Computed values

Calculations on orthorhombic O6 Pb2 Sc1 Ta1 in Amm2 with r²SCAN yield a hole mass (harmonic mean over directions) of 0.616 m_e. With revPBE, we obtain for Y₂MgSe₄ spinel (remark: doubtful: it includes the strain energy of another functional's geometry) an energy of formation of -1.69 eV/atom. With AM05, we obtain for hexagonal As3 Cd4 Cu1 in P6̄m2 (remark: doubtful: it includes the strain energy of another functional's geometry) an energy of formation of 0.16 eV/atom. Calculations on orthorhombic Ag2 As1 Na4 Sb1 in Amm2 with HSE06@PBE yield a calculated band gap of 1.14 eV. Calculations on BaSrTiPbO6 in F-43m with r²SCAN yield a hole mass (harmonic mean over directions) of 1.161 m_e. Calculations on Pt (platinum) with CHGNet 0.3.0 (machine-learned potential) yield a volume of 15.7 Å³/atom. In the lab, Pt (Fm-3m) shows a volume of 15.08 Å³/atom (diffraction). With GGA-PBEsol, we obtain for MnTe in P63/mmc (+3% biaxial strain in the (11-20) plane, other dimensions held) a mean distance to the nearest neighbour of 2.810 Å and a shortest distance from Mn to its first shell of neighbours of 2.810 Å. Calculations on tetragonal Al2 Cu1 Ir1 in P4mm with PET-OMat-S (machine-learned potential) yield a volume of 14.1 Å³/atom. Calculations on monoclinic In1 N4 Sc1 Y2 in C2/m (+2% biaxial strain in the (100) plane, other dimensions held) with GGA-PBE yield a static permittivity of 78.4. With GGA-PBEsol, we obtain for Cu2ZnGeSe4 in I-4 a lattice constant a of 5.572 Å, a lattice constant c of 11.08 Å, a density of 5.611 g/cm³, a mean distance to the nearest neighbour of 2.392 Å, a shortest distance from Zn to its first shell of neighbours of 2.438 Å and a longest distance from Zn to its first shell of neighbours of 2.438 Å. In the lab, Cu2ZnGeSe4 (I-4) shows a = 5.609, c = 11.043 Å (295 K, neutron powder Rietveld refinement). In the lab, Cu2ZnGeSe4 (tetragonal) shows a density of 5.5 g/cm³ (experimental). Calculations on rhombohedral Li2 Nb1 O6 Sb1 in R3̄ (-1% uniaxial strain along [11-20]) with GGA-PBEsol yield an energy relative to the unstrained cell of 0.720 meV/atom and a uniaxial stress, positive in tension of -2.209 GPa. Calculations on trigonal Ga3 In1 N4 in P3m1 with r²SCAN yield a calculated band gap of 1.04 eV. When Ga3 In1 N4 (alloy, P63mc) is measured, the band gap is 2.55 eV (film, 105 nm, 295 K, optical transmission). Calculations on Au in Fm-3m with rSCAN yield a bulk modulus of 156 GPa. When it is measured, the bulk modulus is 172 GPa. Calculations on tetragonal Cd1 Hg4 S5 in I4̄m2 with r²SCAN (remark: doubtful: the gap is so narrow that the bands may be crossed or inverted) yield a calculated smallest direct gap of 0.105 eV. Calculations on cubic Rb4 S4 Se1 in P4̄3m with GGA-PBE yield a shear modulus (Hill average) of 6.22 GPa, a Young's modulus (Hill average) of 16.09 GPa, an elastic constant C11 of 24.62 GPa, an elastic constant C12 of 7.14 GPa and an elastic constant C44 of 4.94 GPa. Calculations on trigonal N3 Nb2 Si1 in P3̄m1 with LAK yield a density of states within about 0.4 eV of the Fermi level of 0.310 states/eV per atom.